Simulation summary

1. Cu$_{2}$KP [P4/nmm]: HSEsol calculated smallest direct gap 0.91 eV, ρ$_{calc}$ 3.75 g cm⁻³, energy above the convex hull of competing phases -13 meV per atom
2. P$_{3}$Rb$_{2}$ [Fmmm]: PBE calculated smallest direct gap 0.75 eV
3. ZrI2 [Cm]: r²SCAN+D3 magnetic moment 0.0 Bohr magnetons per atom
4. BaFe2S3 [Cmcm]: r²SCAN+rVV10 maximum atomic magnetic moment μ$_{max}$ 3.08 μ_B, magnetisation μ$_{0M}$ 0.00 T, ferromagnetic stabilization energy relative to the lowest competing magnetic order -210 meV per magnetic atom; vs observed: ordered moment 1.043 μB (single crystal, for Fe, 4 K, single-crystal neutron diffraction)
5. AgMn$_{3}$O$_{6}$ [P2/m]: r²SCAN+U magnetic moment 0.1 Bohr magnetons per atom
6. In$_{4}$Zr [Cmmm]: r2SCAN enthalpy of formation -0.2 eV per atom
7. FO$_{2}$Os [P2$_{1}$2$_{1}$2$_{1}$]: r²SCAN+rVV10 enthalpy of formation -1.4 eV per atom
8. F$_{5}$K$_{9}$P$_{4}$V$_{2}$ [Cm]: r2SCAN ρ$_{calc}$ 2.17 g cm⁻³, energy above the convex hull of competing phases 43 meV per atom, cohesive energy E$_{c}$ 3.49 eV per atom, total DOS at the Fermi energy 0.02 per eV per atom
9. CH$_{3}$PCl$_{3}$ [P1]: r2SCAN calculated smallest direct gap 3.40 eV
10. cubic spinel zinc indium sulfide: r2SCAN r2SCAN electronic dielectric constant 6.52; vs observed: ZnIn2S4 (phase not stated): electronic permittivity 6 (in the basal plane, 300 K, uniaxial (non-spinel) modification, infrared)
11. LiNaO$_{6}$V$_{2}$ [C2], spin-unpolarized: r2SCAN mean atomic volume 13 Å³/atom; vs observed: LiNaO6V2 (C2/c): volume 13.27 Å³/atom (diffraction)
12. CoPRu [Pnma]: r2SCAN enthalpy of formation -0.5 eV per atom